{"compound": "Ba3O9Sn2Zr", "space_group": "Cmmm, No. 65", "method": "GGA-PBEsol", "volume per atom [Å³ per atom]": 14.2}
{"compound": "SeTeW", "system": "freestanding sheet, uniaxial strain εxx = -0.5%, x ∥ shortest lattice vector", "method": "r²SCAN", "E_vac − E_VBM [eV]": 4.98}
{"compound": "BaSrO2", "space_group": "P4/mmm", "method": "rigid-ion Morse (force field)", "lowest zone-center optical phonon frequency (negative if imaginary) [cm-1]": 77.79}
{"compound": "Ag2AlCo", "space_group": "P3m1, No. 156", "system": "at a pressure of 10 GPa", "method": "LDA", "volume per atom [Å³ per atom]": 13.4}
{"compound": "ordered GeS0.5Se0.5", "system": "freestanding sheet", "method": "HSE", "E_vac − E_VBM [eV]": 4.48}
{"compound": "BaSrZr2O6", "space_group": "Amm2", "system": "+1.5% uniaxial strain along [010], other dimensions held", "method": "PBE0@PBE", "calculated minimum direct band gap [eV]": 6.164}
{"compound": "forsterite (Mg2O4Si)", "space_group": "Pnma, No. 62", "system": "uniaxial [100] strain of +1.5%", "method": "GGA-PBE", "hole effective mass (harmonic mean over directions) [m₀]": 2.278, "strain energy per atom [meV atom⁻¹]": 1.030, "uniaxial stress (+ tensile, − compressive) [GPa]": 2.311}
{"compound": "Co7Fe8Pt", "space_group": "P4/mmm, No. 123", "method": "SevenNet-l3i5 (machine-learned potential)", "lowest zone-center optical phonon frequency (negative if imaginary) [cm-1]": 46.33}
{"compound": "GaLi2Pt", "space_group": "F-43m, No. 216", "system": "under biaxial strain of +3% in the (110) plane", "method": "GGA-PBE", "average DOS within approximately ±0.2 eV of the Fermi level [states/eV per atom]": 0.347, "Fermi velocity averaged over the Fermi surface [10⁵ m/s]": 8.427}
{"compound": "ordered In0.5Ga1.5O3", "space_group": "Cm, No. 8", "system": "at a pressure of 6 GPa", "method": "GGA-PBEsol", "b [Å]": 3.058, "lattice constant c [Å]": 6.429, "D_calc [g/cm^3]": 6.609, "mean nearest-neighbour (NN) spacing [Å]": 1.912, "shortest Ga nearest-neighbour distance [Å]": 1.800}
{"compound": "HfO4Si", "space_group": "I4_1md, No. 109", "method": "GGA-PBE", "remark": "doubtful: it includes the strain energy of another functional's geometry", "enthalpy of formation [eV atom⁻¹]": -2.91, "measured": "HfO4Si (I41/amd): formation enthalpy = -2050 kJ/mol (powder, 298 K, drop solution calorimetry)"}
{"compound": "MoSSe", "space_group": "C2/m, No. 12", "system": "under biaxial strain of +2% in the (100) plane", "method": "PBE+D3(BJ)", "maximum distance from Mo to its first-shell neighbors [Å]": 2.545, "strain along the (100) plane normal [%]": -0.751}
{"compound": "As2Ga4PSb", "space_group": "I-42m, No. 121", "method": "GGA-PBE", "arithmetic mean of the Voigt and Reuss shear moduli [GPa]": 38.88, "VRH Young's modulus [GPa]": 95.41, "elastic stiffness coefficient c11 [GPa]": 95.79, "elastic stiffness coefficient c12 [GPa]": 39.13, "elastic stiffness coefficient c13 [GPa]": 39.89}
{"compound": "MoSeTe", "space_group": "P6_3mc, No. 186", "method": "rev-vdW-DF2", "volume per atom [Å³ per atom]": 22.8}
{"compound": "In2N8Sc5Y", "space_group": "R3m, No. 160", "system": "uniaxial [11-20] strain of +3%", "method": "GGA-PBE", "hole effective mass (harmonic mean over directions) [m₀]": 0.472, "strain energy per atom [meV atom⁻¹]": 10.05, "uniaxial stress (+ tensile, − compressive) [GPa]": 8.528}
{"compound": "BrClCs2I4Sn", "space_group": "I4mm, No. 107", "system": "under biaxial strain of +1.5% in the (001) plane", "method": "HSE03", "calculated minimum direct band gap [eV]": 1.244}
{"compound": "Cu3PSb", "space_group": "Pmm2", "method": "GGA-PBEsol", "volume per atom [Å³ per atom]": 16.4}
{"compound": "TiPtTe4", "space_group": "P2/m", "method": "PBE+D3(BJ)", "shortest Te nearest-neighbour distance [Å]": 2.694, "maximum distance from Te to its first-shell neighbors [Å]": 2.773}
{"compound": "ZnC2S4", "space_group": "P21/c", "method": "rev-vdW-DF2", "volume per atom [Å³ per atom]": 18.4}
{"compound": "Br3Cs4P3", "space_group": "Cm, No. 8", "method": "HSE06@PBE", "calculated minimum direct band gap [eV]": 2.850}
{"compound": "S2Ti", "system": "freestanding sheet, fixed TiSe2 cell", "method": "WC", "E_vac − E_VBM [eV]": 6.00}
{"compound": "wurtzite SiGe", "space_group": "P63mc", "method": "PET-MAD-S 1.6 (machine-learned potential)", "remark": "without LO-TO splitting", "highest phonon wavenumber at q = 0 (without LO–TO splitting) [cm-1]": 414, "measured": "Si0.5Ge0.5 (diamond-type random alloy, Fd-3m): highest zone-centre phonon = 490 cm⁻¹ (film, 300 K, Raman scattering)"}
{"compound": "Si3C2Ge", "space_group": "P3m1", "system": "at 10 GPa", "method": "GFN1-xTB (tight binding)", "average DOS within approximately ±0.4 eV of the Fermi level [states/eV per atom]": 0.136}
{"compound": "InAlP2", "space_group": "P3m1", "method": "HSE06@PBE", "calculated band gap [eV]": 1.83, "measured": "In0.5Al0.5P (zincblende random alloy, F-43m): smallest direct gap = 2.6 eV (film, low-temperature optical absorption)"}